Na₃BS₃ (sodium orthothioborate) [R32] | PBE | volume 22.3 Å³ per atom [experiment: Na3BS3 (C2/c): volume 20.90 Å³/atom (diffraction)]
europium thulium copper telluride EuTmCuTe₃ [Cmcm] | PBE | volume 28.8 Å³ per atom
rubidium potassium iron fluoride Rb₂KFeF₅ [P4̄2₁m] | r²SCAN+U | volume 18.2 Å³ per atom
SrWO₄ (strontium tungsten oxide) [I4̄2m] | PBE | volume 16.9 Å³ per atom
Tl3TaS4 [I-43m] | vdW-DF-cx | volume 27.6 Å³ per atom [experiment: volume 28.20 Å³/atom (diffraction)]
lithium gold selenide LiAuSe [Cmme], no spin | r²SCAN+rVV10 | volume 21.2 Å³ per atom
CsCu2Sb [I41/amd] | HSEsol | volume 33.0 Å³ per atom
cesium terbium zinc selenide CsTbZnSe₃ [Cmcm] | HSEsol | volume 29.6 Å³ per atom [experiment: volume 29.93 Å³/atom (153 K, diffraction)]
barium osmium germanide BaOs₂Ge₂ [I4/mmm] | r2SCAN | volume 21.0 Å³ per atom
cesium thallium oxide CsTlO₂ [P6₃/mmc] | r2SCAN | volume 18.4 Å³ per atom
spinel nickel orthogermanate | PBE | volume 10.3 Å³ per atom
Ag₂ReCl₆ (silver hexachlororhenate(IV)) [R3̄] | HSE06+D3 | volume 22.6 Å³ per atom [experiment: volume 23.19 Å³/atom (293 K, diffraction)]
Co2GeO4 [Fd-3m] | PBE | volume 10.4 Å³ per atom
CdI2-type silicon(IV) sulfide | rev-vdW-DF2 | volume 18.2 Å³ per atom [experiment: SiS2 (I-42d): volume 21.34 Å³/atom (diffraction)]
intermetallic UMn₂ [C2/m] | r2SCAN | volume 17.4 Å³ per atom [experiment: UMn2 (Fd-3m): volume 15.36 Å³/atom (diffraction)]
strontium lanthanum cobalt oxide SrLa₃Co₂O₈ [Cm] | r²SCAN+U | volume 13.3 Å³ per atom
monoclinic ferric niobate [P2/c] | r²SCAN+rVV10 | volume 10.9 Å³ per atom [experiment: volume 10.82 Å³/atom (diffraction)]
VO [P-6m2] | r²SCAN+U | volume 10.1 Å³ per atom [experiment: VO (Fm-3m): volume 8.74 Å³/atom (diffraction)]
cesium silver gold carbide Cs₂AgAuC₄ [I4/mmm] | HSE06 | volume 30.8 Å³ per atom
bismuth manganese gallium oxide Bi₂MnGaO₆ [P1] | r²SCAN+U+rVV10 | volume 12.2 Å³ per atom
manganese beryllium silicide MnBe₄Si [F4̄3m] | r2SCAN | volume 8.6 Å³ per atom
intermetallic EuPt₂In [Pnma] | PBE | volume 22.5 Å³ per atom
intermetallic BaPt₄Zn₄ [I4/m], no spin | r²SCAN+rVV10 | volume 19.1 Å³ per atom
KV2F7 [I4/mmm] | r²SCAN+U | volume 12.2 Å³ per atom